[DFT (r2SCAN)] BiScO3 in Pnma: mean atomic volume = 13.1 Å³ per atom [experiment: BiScO3 (C2): volume = 13.73 Å³/atom (diffraction)]